Calculated properties

2H-elemental silver; EAM (force field); mean atomic volume: 17 Å³ per atom; vs expt.: volume 17.81 Å³/atom (diffraction)
InGaAl2P4 [Pm]; PBEsol; mean atomic volume: 21 Å³ per atom
TiGeSi [C2/c]; PBEsol; mean atomic volume: 15 Å³ per atom
Ta3Pb3SeS5 [P31m]; PET-OMat-S (machine-learned potential); mean atomic volume: 23 Å³ per atom
GeHf2SnO8 [P-4m2]; PBEsol; mean atomic volume: 27 Å³ per atom
Pb4S2SeTe [P2/m]; MACE-MPA-0 (machine-learned potential); mean atomic volume: 30 Å³ per atom
GdSc4In3O12 [P3m1]; PBE; mean atomic volume: 12 Å³ per atom
In3Al3P2Sb4 [Cm]; PET-OMat-S (machine-learned potential); mean atomic volume: 30 Å³ per atom